First-principles data

ordered ZnS0.2Te0.8 (space group I-4, no. 82) was studied in PET-MAD-S 1.6 (machine-learned potential), where its volume per atom equals 26.5 A^3/atom.

In2CuAgSe4 (space group I-4, no. 82) was studied in r2SCAN+rVV10+SOC, where its volume per atom equals 25.8 A^3/atom.

Within DFT-r2SCAN, V2HfCaO8 (space group I-4m2, no. 119) is found to have a formation energy per atom of -3.07 eV per atom.

Within r2SCAN-L, TlAg2BSe4 (space group I-4, no. 82) (remark: doubtful: it includes the strain energy of another functional's geometry) is found to have a formation energy per atom of -0.17 eV per atom.

Within PBEsol+DMFT, ScRu2Ga (space group Fm-3m) (on the lattice of ScCu2Ga) is found to have a maximum PM-phase persistent d-shell moment of 0.164 Bohr magnetons, a largest equal-time local magnetic moment of any d shell of 1.462 Bohr magnetons and a quasiparticle mass enhancement of 1.183.

WVTi2N2 (space group P4mm, no. 99) was studied in TM, where its calculated band gap equals 0.00 eV.

Within DFT-PBEsol, BaHfV2O8 (space group P-3m1) (+1% biaxial strain in the (10-10) plane) is found to have a strain energy per atom of 1.010 meV atom⁻¹ and a mean in-plane normal stress in the tension-positive convention of 0.979 GPa.

AlAu (space group P213, no. 198) (in the unit cell of PdAl) was studied in DFT-HSE06, where its softest optical mode frequency at q = 0 (negative if unstable) equals 58.88 cm-1.

Within DFT (LDA), PdPt2NiV2 (space group Pmm2, no. 25) (remark: doubtful: it includes the strain energy of another functional's geometry) is found to have a ΔE_mix vs. Pmm2 V2Pt3Pd and Pmm2 V2Ni3Pd of -12.21 meV atom⁻¹.

calcium stannate (space group C2/m, no. 12) was studied in G0W0+BSE, where its n(589 nm) with excitonic effects equals 1.932.

2H-tungsten ditelluride (+2% axial strain in the [0001] direction) was studied in DFT-HSE06, where its calculated band gap equals 1.28 eV. In experiments on WTe2 (Pmn21), the band gap is 0.07 eV (nanostructure, 1 layer, micro-focus laser ARPES at 30-40 K).

Within WC, Al2InRe (space group I4/mmm, no. 139) (in the unit cell of MnInAl2) is found to have a density of states N(E) averaged over approximately EF ± 0.2 eV of 0.623 states/eV per atom and a ⟨vF⟩ of 3.398 10⁵ m/s.

Within DFT-r2SCAN, AgMg2BaSi (space group I4mm, no. 107) is found to have a lattice parameter a of 4.580 angstrom, a unit cell dimension c of 12.02 angstrom, a density of 4.240 g/cm³ and an average nearest-neighbor distance ⟨dNN⟩ of 2.874 angstrom.

PtNiHf6 (space group Pm-3, no. 200) was studied in LAK (remark: doubtful: it includes the strain energy of another functional's geometry), where its formation energy per atom equals -0.20 eV per atom.

ReNa3O4 (space group I-42m, no. 121) was studied in DFT-PBEsol, where its Hill shear modulus equals 20.46 GPa, its E_VRH equals 53.27 GPa, its c11 equals 120.3 GPa, its c12 equals 34.78 GPa and its c13 equals 28.42 GPa.

Within DFT-PBEsol, InAgCaSi2 (space group I-4m2, no. 119) (remark: doubtful) is found to have a density of states N(E) averaged over approximately EF ± 0.2 eV of 0.438 states/eV per atom.

ScK3Br6 (space group C2/m, no. 12) was studied in HSE06+BSE, where its lowest direct exciton binding energy equals 1.735 eV, its optical gap (lowest bright exciton) equals 3.331 eV and its n(589 nm) with excitonic effects equals 1.954.

Within DFT-PBEsol, Zn4FeMn (space group P4/mmm, no. 123) is found to have a c13 of 104.3 GPa, a c33 of 143.5 GPa, a c44 of 76.73 GPa, a max. atomic spin moment ms of 2.653 Bohr magnetons, a Hill-averaged Poisson ratio of 0.324 and a polycrystalline longitudinal sound velocity of 4.822 km s⁻¹.

Within PET-OMat-S+D3(BJ) (machine-learned potential), rock-salt calcium oxide (remark: without LO-TO splitting) is found to have a maximum zone-center phonon frequency (no LO-TO splitting) of 275 cm-1. When it is measured, the highest zone-centre phonon is 295 cm⁻¹ (infrared dielectric response).

Within SevenNet-l3i5 (machine-learned potential), ordered PbZn1.5Cd0.5O3 (space group C2, no. 5) (remark: without LO-TO splitting) is found to have a maximum zone-center phonon frequency (no LO-TO splitting) of 552 cm-1.

Within DFT (LDA), scandium nitride (space group P-6m2, no. 187) is found to have a volume per atom of 11.1 A^3/atom. As measured, ScN (Fm-3m) has a volume of 10.94 Å³/atom (diffraction).

Within SevenNet-0 (machine-learned potential), ordered Mg0.5Hg0.5Te (space group Cm, no. 8) is found to have a compression modulus of 35 GPa.

Within DFT-r2SCAN, Al2ZnSc3 (space group P4/mmm, no. 123) is found to have a density of states N(E) averaged over approximately EF ± 0.4 eV of 0.521 states/eV per atom.

Hf5Ni3 (space group P4/mmm) was studied in PBEsol+SOC, where its density of states N(E) averaged over approximately EF ± 0.2 eV equals 0.918 states/eV per atom.

Within DFT-r2SCAN, ZnAgMg2Ba (space group I4mm, no. 107) is found to have a ρ × λ parallel to the c axis of 16.09 10⁻¹⁶ Ω m².

Within DFT-HSE06, GeSiO4 (space group Cmmm) (+1.5% shear strain between [001] and [100]) is found to have a calculated band gap of 5.26 eV.

nickel mononitride (space group F-43m, no. 216) was studied in DFT-HSE06, where its density of states N(E) averaged over approximately EF ± 0.2 eV equals 0.643 states/eV per atom and its ⟨vF⟩ equals 7.053 10⁵ m/s.

Within DFT (LDA), Ti2RhPtSi2 (space group P-6m2) is found to have a density of states N(E) averaged over approximately EF ± 0.2 eV of 0.612 states/eV per atom.

NbW3GeSi7 (space group P4mm, no. 99) was studied in DFT-PBEsol, where its density equals 9.170 g/cm³, its average nearest-neighbor distance ⟨dNN⟩ equals 2.614 angstrom, its lattice parameter a equals 3.222 angstrom, its unit cell dimension c equals 15.94 angstrom and its average nearest-neighbor distance at the 10-coordinate Nb site equals 2.687 angstrom.

MoVGe4 (space group C2/m, no. 12) was studied in DFT-r2SCAN, where its room-temperature resistivity equals 22.5 uOhm cm.

In4NP2Sb (space group P3m1, no. 156) was studied in PET-MAD-S 1.6 (machine-learned potential), where its softest optical mode frequency at q = 0 (negative if unstable) equals 31.14 cm-1.

Within PET-MAD-S 1.6 (machine-learned potential), LuKFr2I6 (space group Fm-3m, no. 225) is found to have a formation energy per atom of -1.82 eV per atom.